DFT results

According to DFT (PBEsol), O6 Pd1 Y2 Zn1 in R-3 has a ΔE<sub>f</sub> of -2.26 eV atom⁻¹.
Experimentally, MnB (Pnma) has a = 5.56, b = 2.977, c = 4.145 Å (diffraction, on the paper's own axes). Experimentally, MnB (orthorhombic, Pnma) has a density of 6.45 g/cm³. At the DFT (PBEsol) level, beta-manganese monoboride (udud magnetic order) shows an a of 5.358 Å, a lattice constant b of 2.966 Å, a c of 3.998 Å, a mass per unit volume of 6.873 g/cm³ and a ⟨d<sub>NN</sub>⟩ of 1.960 Å.
According to r2SCAN+rVV10, Co1 Cu4 Nb1 in F-43m ((001) biaxial strain, ε = -3%) has a volume per atom of 11.7 Å^3/atom.
At the DFT (PBEsol) level, Cl5 Mn1 Rb3 in I4/mcm shows a volume per atom of 30.1 Å^3/atom.
At the HSE06+D3 level, C5H3BrN2O2 in P1 (at 4 GPa) shows a calculated band-gap energy of 3.00 eV.
At the TM level, Al1 Bi2 Sr1 in P4/mmm shows a ΔE<sub>f</sub> of -0.31 eV atom⁻¹.
According to DFT (PBEsol), Co2 Ir1 Ti3 in P-3m1 (+1% [1-100] uniaxial strain) has a mean transverse normal strain of -0.340 %.
According to SOGGA, Ti3MoSi4 in Pmmm (+3% biaxial strain in the (001) plane) has a DOS near E<sub>F</sub> (about ±0.2 eV) of 0.617 states/eV per atom, an energy difference ΔE with respect to the unstrained lattice of 13.39 meV per atom and a mean in-plane stress σ<sub>∥</sub> (positive = tensile) of 5.234 GPa.
According to DFT (r2SCAN), Cd3 Mg1 Te4 in I-42m ((110) biaxial strain, ε = +1.5%) has a calculated E<sub>g</sub>^dir of 1.460 eV.
At the LAK level, Br6 K2 Pb1 in I4/m shows an electron effective mass m* of 0.41 m0.
At the MACE-MPA-0 (machine-learned potential) level, Ba2 Hf1 Se4 in P2<sub>1</sub>/m (shear strain of +2.25% between the [100] and [010] directions) shows an energy difference ΔE with respect to the unstrained lattice of -0.276 meV per atom and a shear stress of -0.082 GPa.
According to DFT (r2SCAN), MgBe4SSe4 in R3m has an a of 3.704 Å, a c of 46.14 Å, a mass per unit volume of 3.710 g/cm³, a ⟨d<sub>NN</sub>⟩ of 2.224 Å, a shortest Mg–neighbor distance in the first coordination shell of 2.443 Å and a maximum first-shell Mg–neighbour separation r<sub>max</sub> of 2.567 Å.
At the GW (G₀W₀@r2SCAN) level, Li3NbO4 in I-43m shows a calculated band-gap energy of 6.29 eV.
According to WC, C1 Na1 P1 in Cm (under 0.5 GPa) has an electron effective mass m* of 0.61 m0.
At the DFT (r2SCAN) level, Al1 Mn2 Ni3 S8 in R-3m shows a mass per unit volume of 3.972 g/cm³, a ⟨d<sub>NN</sub>⟩ of 2.337 Å, an a of 6.967 Å, a c of 16.99 Å and a mean bond length between the Ni site and its 6 nearest neighbours of 2.335 Å.
According to TM, Ga1 Nb4 O8 in F-43m has a DOS near E<sub>F</sub> (about ±0.4 eV) of 0.422 states/eV per atom.